Simulation summary

## tetragonal As<sub>2</sub>BaFe<sub>2</sub> (I4/mmm, #139), (101) surface, slab thickness = 7.6 Å
r2SCAN+rVV10 results
remark: doubtful
work function: 3.23 eV
measured: As2BaFe2 (122-type iron arsenide, I4/mmm): work function 1.8 eV ((001) face, photoemission spectroscopy)

## cubic Co (Fm-3m, #225), (001) surface, slab thickness = 15.7 Å
PBEsol results
net moment: 1.67 μB per atom

## tetragonal CuNi<sub>3</sub> (I4/mmm, #139)
PBE results
density of states within about 0.2 eV of the Fermi level: 1.247 states/eV per atom
mean Fermi velocity: 2.112 10⁵ m/s
spin polarisation near the Fermi level: -68.40 %
largest spin moment on one atom: 0.557 μB

## trigonal CoNiS<sub>2</sub> (P-3m1, #164), (10-10) surface, slab thickness = 11.6 Å
PBEsol results
mean distance to the nearest neighbour: 2.228 Å
distance between the film's outermost nuclei: 10.59 Å
shortest distance between two atoms: 2.175 Å

## orthorhombic CoFe<sub>3</sub>NiPd (Amm2, #38)
PBEsol results
density of states within about 0.2 eV of the Fermi level: 0.851 states/eV per atom
spin polarisation near the Fermi level: -42.76 %
largest spin moment on one atom: 2.687 μB

## ZrO2 (Pca21), (100) surface, 7.9 Å film
LDA results
ionization potential: 7.64 eV

## Ag (Fm-3m)
SevenNet-l3i5 (machine-learned potential) results
shear modulus (Hill average): 21.59 GPa
Young's modulus (Hill average): 60.13 GPa
elastic constant C11: 111.1 GPa
elastic constant C12: 84.26 GPa
elastic constant C44: 29.71 GPa
Poisson's ratio (Hill average): 0.393
measured: shear modulus 30 GPa (fcc), Young's modulus 80 GPa (fcc, 293 K), C11 122 GPa (cubic, single crystal, 298 K, adiabatic), C12 89.4 GPa (single crystal), C44 45.4 GPa (cubic, 298 K), Poisson's ratio 0.367 (293 K, isotropic aggregate)

## TiNbCo4 (F-43m), neutral Co-on-Nb antisite, 24-atom cell, from the pure elements
MACE-MPA-0 (machine-learned potential) results
defect formation energy: 0.70 eV

## monoclinic GeO<sub>4</sub>Sn (P2, #3)
PBE results
volume: 16.2 Å³ per atom

## monoclinic AlGa<sub>2</sub>In<sub>3</sub>Sb<sub>6</sub> (C2, #5)
PET-OMAD-S (machine-learned potential) results
shear modulus (Hill average): 23.01 GPa
Young's modulus (Hill average): 58.68 GPa
highest zone-centre vibration of the computed cell: 292.1 cm⁻¹
energy of mixing from InGaSb2 and InAlSb2 in the P-4m2 structure: 0.652 meV/atom
Poisson's ratio (Hill average): 0.275
Vickers hardness (empirical estimate): 3.475 GPa

## BCT-OZn, neutral point defect H<sub>i</sub>, 32-atom supercell
PBEsol results
calculated widest gap near the Fermi level: 0.635 eV
calculated gap between filled and empty levels: 0.000 eV
measured: undoped OZn (P63mc): band gap 3.2 eV (bulk)

## rhombohedral Bi<sub>2</sub>Se<sub>3</sub> (R-3m, #166), 2D form, 2 ML
rev-vdW-DF2 results
ionization potential: 5.82 eV

## ZrSiC2 (P63mc)
SevenNet-l3i5 (machine-learned potential) results
energy of formation: 0.08 eV per atom

## monoclinic LuNbO<sub>4</sub> (P2/c, #13), neutral point defect Vac<sub>Nb</sub>, 24-atom supercell
r²SCAN results
net spin moment of the cell: 5 μB

## cubic diamond (C), (111) surface, 18.6 Å thick hydrogen-passivated film
LDA results
electron affinity: 1.00 eV

## monoclinic CdP<sub>4</sub> (P2<sub>1</sub>/c, #14), (010) surface, slab thickness = 5.1 Å
PBEsol results
mean distance to the nearest neighbour: 2.224 Å
distance between the film's outermost nuclei: 3.631 Å
shortest distance between two atoms: 2.078 Å

## Cd3SSeTe (No. 8)
Stillinger-Weber (force field) results
bulk modulus: 51 GPa

## trigonal Al<sub>5</sub>As<sub>6</sub>Ga (P31m, #157), (10-10) surface, slab thickness = 6.1 Å
HSE06@PBE results
ionization potential: 5.83 eV

## BeZnO2 (P3m1), Cu substituting for Be, 1 in 9
PBE0 results
remark: doubtful
calculated widest gap near the Fermi level: 3.294 eV

## orthorhombic AuInPdPt (Pmm2, #25), (110) surface, slab thickness = 7.1 Å
PBE results
mean distance to the nearest neighbour: 2.795 Å
distance between the film's outermost nuclei: 5.169 Å
shortest distance between two atoms: 2.742 Å

## tetragonal GeMgN<sub>4</sub>Pb<sub>2</sub> (I-4, #82), point defect Li<sub>Ge</sub>, 1 out of 4
PBEsol results
density of states within about 0.4 eV of the Fermi level: 0.231 states/eV per atom

## monoclinic Ge<sub>4</sub>SSnTe<sub>4</sub> (Cm, #8)
PET-OMat-S (machine-learned potential) results
lowest optical phonon at the zone centre (negative if imaginary): 36.34 cm⁻¹

## Na4Zn4SiCSe2 (I4mm)
r²SCAN results
calculated band gap: 1.17 eV

## low cristobalite (O<sub>2</sub>Si), neutral point defect Vac<sub>Si</sub>, 24-atom supercell
LDA results
mean outward shift of the defect site's first shell of neighbours: -0.256 Å
largest shift of a host atom: 0.610 Å